First-principles data

Sc3Se in Cmcm, (001) surface, 4.2 Å film
functional: r2SCAN+D3(BJ)-ATM+SOC
DOS near EF (about ±0.2 eV): 1.360 states/eV per atom

HfZrMo2Si2 in Pmn2_1
functional: SCAN+rVV10
remark: doubtful: it includes the strain energy of another functional's geometry
E_mix (ref. HfMoSi and ZrMoSi, both Pnma): 1.793 meV per atom

Sc3HfC2S2 in P3m1, Te substituting for S (next to 3 Hf and 3 Sc), 1 in 8
functional: DFT (PBEsol)
DOS near EF (about ±0.4 eV): 0.275 states/eV per atom

Mg3RhAl3Si2 in P-62m, (10-10) surface, 11.6 Å slab
functional: optB88-vdW
WF: 4.24 eV

Sr2Au2Bi in Cmmm, (110) surface, 4.5 Å slab
functional: hybrid DFT (HSE06)
DOS near EF (about ±0.2 eV): 0.235 states/eV per atom

CsYbI3 in Pnma
functional: PET-OMat-S+D3(BJ) (machine-learned potential)
average volume per atom: 41.7 Å^3/atom

CaZrMn4Si4 in P4/mmm, tantalum substitutional on zirconium (Ta_Zr), substitution level 1/4
functional: hybrid DFT (HSE06)
DOS near EF (about ±0.4 eV): 0.387 states/eV per atom
spin polarisation in the vicinity of the Fermi level: -15.76 %
net μ_spin per cell: 54.28 μB
maximum atom-resolved spin moment: 3.523 μB

Sc2O3 in R-3c
functional: MACE-MPA-0 (machine-learned potential)
bulk modulus K: 163 GPa
measured: Sc2O3 (Ia-3): bulk modulus = 188 GPa (isothermal)

GeSi3C3Sn in Amm2
functional: r2SCAN+SOC
average volume per atom: 14.0 Å^3/atom

Al2Te2ClI in Cm, Ti substituting for Al (next to 1 Cl), 1 in 12
functional: rVV10
calculated energy of the lowest unoccupied state relative to the highest occupied state: 0.469 eV

TiSnPtS6 in R3
functional: DFT (LDA)
average volume per atom: 19.4 Å^3/atom

TaPd2Cu in P4/mmm, (110) surface, 8.0 Å slab
functional: rev-vdW-DF2
remark: doubtful
DOS near EF (about ±0.2 eV): 0.765 states/eV per atom